{"formula": "RbAuTe", "sg": "Pmma, no. 51", "xc": "PBE", "mean atomic volume [Å3/atom]": 42, "expt.": "volume 36.20 Å³/atom (diffraction)"}
{"formula": "LaCo2SbN", "sg": "Cmcm, no. 63", "xc": "r2SCAN", "mean atomic volume [Å3/atom]": 16}
{"formula": "RbAgS", "sg": "Cmcm, no. 63", "xc": "r2SCAN", "mean atomic volume [Å3/atom]": 30}
{"formula": "RbWMoBr7", "sg": "P1", "xc": "r²SCAN+rVV10", "mean atomic volume [Å3/atom]": 28}
{"formula": "Fe2AlMoO6", "sg": "P1, no. 1", "xc": "r²SCAN+U", "mean atomic volume [Å3/atom]": 10}
{"formula": "Na3TiCl6", "sg": "P21/c", "xc": "r²SCAN+U", "mean atomic volume [Å3/atom]": 23}
{"formula": "Fe3CoPt", "sg": "Pnma, no. 62", "xc": "PBE", "mean atomic volume [Å3/atom]": 13}
{"formula": "YRuSi", "sg": "P4/nmm, no. 129", "xc": "r2SCAN", "mean atomic volume [Å3/atom]": 19}
{"formula": "CaMn2O4", "sg": "Fddd", "xc": "r2SCAN", "mean atomic volume [Å3/atom]": 12, "expt.": "CaMn2O4 (Pbcm): volume 10.91 Å³/atom (300 K, diffraction)"}
{"formula": "MnAu2Zn", "sg": "Fm-3m", "xc": "r2SCAN", "mean atomic volume [Å3/atom]": 16}
{"formula": "La2CeAs3", "sg": "P-3m1, no. 164", "xc": "HSE06", "mean atomic volume [Å3/atom]": 29}
{"formula": "NaFeRhO4", "sg": "Pc, no. 7", "xc": "r²SCAN+U", "mean atomic volume [Å3/atom]": 13}
{"formula": "SiNF", "sg": "Pca21, no. 29", "xc": "optB86b-vdW", "mean atomic volume [Å3/atom]": 12}
{"formula": "Rb2Be2Si2O7", "sg": "Pnn2, no. 34", "xc": "r2SCAN", "mean atomic volume [Å3/atom]": 15}
{"formula": "12R-Ba4Mn3NbO12", "xc": "r2SCAN", "mean atomic volume [Å3/atom]": 13}
{"formula": "KMnO2", "sg": "I-42d, no. 122", "xc": "r²SCAN+U", "mean atomic volume [Å3/atom]": 15}